Computed values

Ba1 Te3 Zr1 [#62] was studied in r²SCAN+rVV10, where its volume equals 33.6 Å³/atom.
orthorhombic TmAlO₃ was studied in r2SCAN, where its volume equals 9.9 Å³/atom.
Within r2SCAN, As1 In1 Te3 [#14] is found to have a volume of 36.3 Å³/atom.
Within HSE06, Bi1 In1 S2 Se1 [#62] is found to have a volume of 26.0 Å³/atom.
Li2 O5 Si1 V1 [#129] was studied in HSE06, where its volume equals 9.9 Å³/atom. As measured, it has a volume of 9.98 Å³/atom (293 K, diffraction).
In2 O5 Sn1 [#36] was studied in HSE06, where its volume equals 14.0 Å³/atom.
Within r²SCANh, Ca3 La1 P3 [#161] is found to have a volume of 24.8 Å³/atom.
Within r²SCAN0, Cr1 O16 Sr1 Zr7 [#1] is found to have a volume of 12.5 Å³/atom.
M'-YTaO₄ was studied in HSE06, where its volume equals 12.3 Å³/atom. As measured, it has a volume of 12.22 Å³/atom (diffraction).
Cu1 Mg1 O2 [#67] was studied in r2SCAN, where its volume equals 9.4 Å³/atom.
Bi2 S2 Te1 [#160] was studied in r²SCAN+D4, where its volume equals 29.0 Å³/atom.
alpha-BaZn₂P₂ was studied in r2SCAN, where its volume equals 21.2 Å³/atom. Experimentally, BaZn2P2 (I4/mmm) has a volume of 21.37 Å³/atom (diffraction).
Within r2SCAN, Ni1 Ru1 S4 [#14] is found to have a volume of 15.1 Å³/atom.
Within HSE06, Ba1 O16 Ta6 [#38] is found to have a volume of 13.1 Å³/atom.
Bi1 La1 O1 Se2 [#129] was studied in r²SCAN+D4, where its volume equals 25.0 Å³/atom.
Within r2SCAN, Ba2 Gd2 O5 [#99] is found to have a volume of 18.9 Å³/atom.
BiSb2Te4 [R-3m] was studied in r²SCAN+D4, where its volume equals 33.0 Å³/atom.
As4 Ga4 S1 Zn1 [#160] was studied in r2SCAN, where its volume equals 22.2 Å³/atom.
Ag5 Ga1 Pd6 [#71] was studied in r2SCAN, where its volume equals 15.8 Å³/atom.
Pd1 Pt2 Ta1 [#59] was studied in r²SCAN+rVV10, where its volume equals 15.3 Å³/atom.
Within r²SCAN+rVV10, Cr15Ta16WO88 [R3m] is found to have a volume of 14.1 Å³/atom.
Cu2 S2 Se1 Sn1 [#36] was studied in r2SCAN, where its volume equals 21.0 Å³/atom.
Within r²SCAN+rVV10, Ag2WS4 [I-42m] is found to have a volume of 23.9 Å³/atom.
Within r2SCAN, Eu3CdO [Pm-3m] is found to have a volume of 25.6 Å³/atom.
Pd3 Sn2 [#72] was studied in r2SCAN, where its volume equals 18.8 Å³/atom.
Within r2SCAN, B4 Pa1 V1 [#65] is found to have a volume of 10.3 Å³/atom.
Within r²SCAN+U, Mn1 Mo8 O32 Zr7 [#1] is found to have a volume of 10.7 Å³/atom.
Ce1 Mg1 N2 [#166] was studied in r2SCAN, where its volume equals 13.6 Å³/atom.
Within r²SCAN+rVV10, N5 Zr8 [#115] is found to have a volume of 14.9 Å³/atom.
Mg3Pt5 [Cmmm] was studied in r2SCAN, where its volume equals 15.3 Å³/atom.
Within r²SCAN+rVV10, Rb2HgPdBr6 [I4/mmm] is found to have a volume of 32.3 Å³/atom.
Within r2SCAN, Ga8Sb7N [F-43m] is found to have a volume of 26.2 Å³/atom.